DFT results

Task: estimate the r2SCAN+rVV10 result for SnTe (space group R-3m).
Answer: volume 33.6 Å³ per atom
In the lab, SnTe (Fm-3m) shows a volume of 31.45 Å³/atom (diffraction).

Task: estimate the r2SCAN result for YNbCo (space group P-62m).
Answer: volume 19.0 Å³ per atom

Q: What does r2SCAN give for Ta2RuAu (space group P4/mmm)?
A: The volume is 16.8 Å³ per atom.

Task: estimate the r2SCAN+rVV10 result for Co2MnO5(OH) (space group Cm).
Answer: volume 8.2 Å³ per atom

Q: What does r2SCAN give for SrCoMoN3 (space group C2/m)?
A: The volume is 13.8 Å³ per atom.

Task: estimate the r2SCAN result for Y2Mg4C3Se (space group P-3m1).
Answer: volume 17.2 Å³ per atom

Task: estimate the r2SCAN result for Li3In2Se4F (space group Cmc21).
Answer: volume 23.0 Å³ per atom

Task: estimate the r2SCAN+U result for Ti2Si2O7 (space group Fdd2).
Answer: volume 11.0 Å³ per atom

Q: What does r2SCAN give for PtTi2O6 (space group C2/c)?
A: The volume is 11.6 Å³ per atom.

Q: What does r2SCAN+rVV10 give for La2ZnO4 (space group P212121) (NSP calculation)?
A: The volume is 15.3 Å³ per atom.

Task: estimate the r2SCAN+U result for Na3SrCrW2ReO12 (space group P2/c).
Answer: volume 11.4 Å³ per atom

Task: estimate the r2SCAN result for Al2Si (space group P21/m).
Answer: volume 17.7 Å³ per atom

Q: What does r2SCAN give for VRu2B (space group P-1)?
A: The volume is 11.4 Å³ per atom.

Q: What does r2SCAN give for ZnAl2Se4 (space group P-42m)?
A: The volume is 25.3 Å³ per atom.
When ZnAl2Se4 (I-4) is measured, the volume is 23.58 Å³/atom (diffraction).

Q: What does r2SCAN give for SrCo2Rh3 (space group P6/mmm)?
A: The volume is 16.8 Å³ per atom.

Task: estimate the r2SCAN result for Cu2PtSi (space group P1).
Answer: volume 12.8 Å³ per atom

Task: estimate the r2SCAN+rVV10 result for MgCdSb2 (space group R3m).
Answer: volume 32.4 Å³ per atom

Q: What does r2SCAN+rVV10 give for Y4As2Se3 (space group Immm)?
A: The volume is 26.7 Å³ per atom.

Q: What does r2SCANh give for AgInS2 (space group R-3m)?
A: The volume is 19.9 Å³ per atom.
Experiment gives it a volume of 19.76 Å³/atom (diffraction).

Q: What does r2SCAN give for YGaO2 (space group P21/m)?
A: The volume is 15.6 Å³ per atom.

Q: What does r2SCAN+rVV10 give for Ag2ScSbO5 (space group P3)?
A: The volume is 13.1 Å³ per atom.

Task: estimate the r2SCAN result for In3B4 (space group P-1).
Answer: volume 16.2 Å³ per atom

Task: estimate the r2SCAN result for Pr3Pt3Bi4 (space group I-43d) (no spin).
Answer: volume 26.2 Å³ per atom

Q: What does r2SCAN give for CuAl3O5 (space group C2/m)?
A: The volume is 9.4 Å³ per atom.

Task: estimate the r2SCAN+U result for CaNiIn2O5 (space group C2/m).
Answer: volume 11.9 Å³ per atom

Task: estimate the r2SCAN result for Mg3Rh2H12 (space group R3m).
Answer: volume 8.4 Å³ per atom

Q: What does r2SCAN give for Zr5B4 (space group R-3m)?
A: The volume is 14.7 Å³ per atom.

Task: estimate the r2SCAN result for Zr9C (space group P-3m1).
Answer: volume 21.7 Å³ per atom

Task: estimate the r2SCAN result for NbPO5 (space group P42).
Answer: volume 10.6 Å³ per atom
When NbPO5 (P4/n) is measured, the volume is 11.97 Å³/atom (298 K, diffraction).

Q: What does r2SCAN give for AgHgF2 (space group I4/mmm)?
A: The volume is 16.1 Å³ per atom.

Task: estimate the r2SCAN+U result for Rb4AgCuTiF12 (space group I41md).
Answer: volume 16.9 Å³ per atom

Task: estimate the r2SCAN result for W4CrFePtCu (space group P4/nmm).
Answer: volume 14.6 Å³ per atom